Calculated properties

According to r2SCAN, Al2InSc3N6 (Amm2) (-2.4% uniaxial strain along [010]) has a volume of 10.6 Å3/atom.
According to r2SCAN, NiFe2Mn (P4/mmm) (+1.6% biaxial strain in the (001) plane) (remark: doubtful) has a volume of 12.3 Å3/atom.
At the PBEsol level, LaOs4As12 (Im-3) (-1.6% uniaxial strain along [111]) shows a volume of 18.2 Å3/atom.
According to PET-OMat-S (machine-learned potential), diplatinum silicide (P6_3/mmc) has a volume of 15.2 Å3/atom. When Pt2Si (I4/mmm) is measured, the volume is 15.49 Å³/atom (diffraction).
At the PBEsol level, Pb3Cd4S6Se (R3m) shows a volume of 28.8 Å3/atom.
At the PBEsol level, Zn2Co2Ce3 (C2/m) (at 6 GPa) shows a volume of 17.5 Å3/atom.
According to AM05, Al2CuAgTe4 (I-4) has a volume of 29.1 Å3/atom.
According to MACE-MPA-0 (machine-learned potential), Ga3Ru7 (C2/m) has a volume of 14.1 Å3/atom.
According to LDA, InSnGaF6 (P3) has a volume of 14.1 Å3/atom.
According to rVV10, C6H6N2O2Te (P-1) (at 0.5 GPa) has a volume of 11.0 Å3/atom.
According to PET-OMat-S (machine-learned potential), GeSnC (P2/c) has a volume of 19.9 Å3/atom.
At the PBEsol level, ZrCaN2 (R-3m) shows a volume of 13.0 Å3/atom.
At the r²SCAN+D3(BJ) level, Ta2WPtSe8 (P-6m2) shows a volume of 21.5 Å3/atom.
At the PET-OMAD-S (machine-learned potential) level, CaAsP2 (P-1) shows a volume of 20.8 Å3/atom.
According to MACE-MPA-0 (machine-learned potential), Mn4ZnSe2Te3 (I-4m2) has a volume of 29.5 Å3/atom.
According to HSE06, ordered Mg0.5Zn0.5Se (Aem2) has a volume of 24.7 Å3/atom.
According to r2SCAN, strontium zirconium trioxide (Pnma) (+2.4% uniaxial strain along [100]) has a volume of 14.0 Å3/atom. As measured, unstrained SrZrO3 (Pnma) has a volume of 13.79 Å³/atom (diffraction).
At the LDA level, TlCs2Cl5 (I4mm) shows a volume of 32.0 Å3/atom. Experiment gives TlCs2Cl5 (Pnma) a volume of 32.49 Å³/atom (diffraction).
According to BEEF-vdW, InFe2O (I4_1/amd) (remark: not the ground state) has a volume of 17.1 Å3/atom.
According to PBE+U, CrCaOF4 (Fdd2) has a volume of 14.8 Å3/atom.
According to r2SCAN, Ag3AuZn (C2/c) has a volume of 16.7 Å3/atom.
At the PBEsol level, AlGaPd2Zn4 (P-6m2) shows a volume of 15.2 Å3/atom.
At the r2SCAN level, Al2GeS (I-42d) (at 2 GPa) shows a volume of 21.2 Å3/atom.
At the r²SCAN+rVV10 level, C12H36Cl12O6S6Tc3 (P-1) (at 3 GPa) shows a volume of 11.3 Å3/atom.